{"formula": "hR24-tungsten triboride", "xc": "rVV10", "remark": "doubtful: it includes the strain energy of another functional's geometry", "formation energy [eV per atom]": -0.26}
{"formula": "rhombohedral NbVRu₃Ge₂", "sg": "R3m", "xc": "DFT (r2SCAN)", "lattice constant a [Å]": 4.214, "lattice constant c [Å]": 20.65, "density [g/cm³]": 9.293, "mean distance to the nearest neighbour [Å]": 2.548}
{"formula": "monoclinic Ba₂InSbP", "sg": "P2₁/m", "case": "at 0.5 GPa", "xc": "DFT (LDA)", "density of states within about 0.2 eV of the Fermi level [states/eV per atom]": 0.443}
{"formula": "hexagonal Lu₃RuGa₂Zn₃", "sg": "P6̄2m", "xc": "SOGGA", "density of states within about 0.2 eV of the Fermi level [states/eV per atom]": 0.850}
{"formula": "tetragonal WPd", "sg": "P4/nmm", "xc": "PET-MAD-S 1.6 (machine-learned potential)", "lowest optical phonon at the zone centre (negative if imaginary) [cm⁻¹]": 102.7}
{"formula": "cubic Mn₂RuSn", "sg": "F4̄3m", "case": "spins up-down-up-down", "xc": "DFT-PBEsol", "mean distance to the nearest neighbour [Å]": 2.670}
{"formula": "orthorhombic B₃N₂As", "sg": "Fmm2", "xc": "HSE06+D3(BJ)", "computed band gap [eV]": 0.00}
{"formula": "rhombohedral MgZnS₂", "sg": "R3m", "xc": "DFT (r2SCAN)", "remark": "without LO-TO splitting", "highest zone-center phonon [cm⁻¹]": 395}
{"formula": "monoclinic SnSe (tin monoselenide)", "sg": "P2₁/m", "case": "-3% uniaxial strain along [100]", "xc": "hybrid DFT (HSE06)", "computed smallest direct gap [eV]": 0.784, "hole mass (harmonic mean over directions) [m_e]": 0.114, "lab value": "unstrained SnSe (orthorhombic layered, Pnma): smallest direct gap 1.06 eV (single crystal, 300 K, spectroscopic ellipsometry); unstrained SnSe (orthorhombic, Pnma): hole mass 0.15 m_e (density-of-states)"}
{"formula": "monoclinic MgCdHg₄S₆", "sg": "Cm", "case": "-1.6% uniaxial strain along [100]", "xc": "DFT-PBEsol", "computed smallest direct gap [eV]": 0.314}
{"formula": "Ba3SSe2", "sg": "P-3m1", "case": "-1% biaxial strain in the (11-20) plane", "xc": "hybrid DFT (HSE06)", "computed smallest direct gap [eV]": 3.081, "energy relative to the unstrained cell [meV/atom]": 1.348, "mean in-plane stress, positive in tension [GPa]": -0.804}
{"formula": "orthorhombic Co₃PtAl₄", "sg": "Pmmm", "xc": "hybrid DFT (HSE06)", "remark": "without LO-TO splitting", "highest zone-center phonon [cm⁻¹]": 385}